Simulation summary

Within hybrid DFT (HSE06), AgGaTe₂ (space group P4̄m2, no. 115) is found to have a calculated lowest direct bandgap of 0.523 eV. When AgGaTe2 (I-42d) is measured, the band gap is 1.32 eV.
Li₂CdSnSe₂Te₂ (space group C2, no. 5) was studied in DFT (PBEsol), where its calculated lowest direct bandgap equals 0.947 eV.
Within hybrid DFT (HSE06), ScSb₃Se₂Te₄ (space group R3m, no. 160) is found to have a calculated lowest direct bandgap of 0.476 eV.
ordered Cd₀.₂₅Hg₀.₅Zn₀.₂₅Te₀.₂₅S₀.₇₅ (space group Amm2, no. 38) (under +2.25% shear between [010] and [001]) was studied in hybrid DFT (HSE06), where its calculated lowest direct bandgap equals 0.900 eV, its strain-induced change in total energy equals 1.260 meV per atom and its shear stress σs equals 0.664 GPa.
Within r2SCAN0, PNO (space group I2₁2₁2₁, no. 24) is found to have a calculated lowest direct bandgap of 8.402 eV.
AlB2P3 (space group P3m1) (+1.5% uniaxial strain along [0001]) was studied in DFT (r2SCAN), where its calculated lowest direct bandgap equals 1.715 eV.
γ-H4NBr (space group P4/nmm) was studied in mTASK, where its calculated lowest direct bandgap equals 8.308 eV.
Within hybrid DFT (HSE06), LiScSn₂O₆ (space group R3, no. 146) is found to have a calculated lowest direct bandgap of 4.531 eV.